First-principles data

In experiments on TiSi2 (Fddd), the formation enthalpy is -170.9 kJ/mol, or -0.5904 eV/atom (powder, high-temperature calorimetry). With rVV10, we obtain for C54 TiSi2 (space group Fddd) an E<sub>form</sub> of -0.42 eV atom⁻¹.

Measurements on YB4 (P4/mbm) find a formation enthalpy of -261.7 kJ/mol (UB4 type, 298 K, reaction calorimetry with Pt). With HSE06+D3, we obtain for YB<sub>4</sub> (space group P4/mbm, No. 127) an E<sub>form</sub> of -0.70 eV atom⁻¹.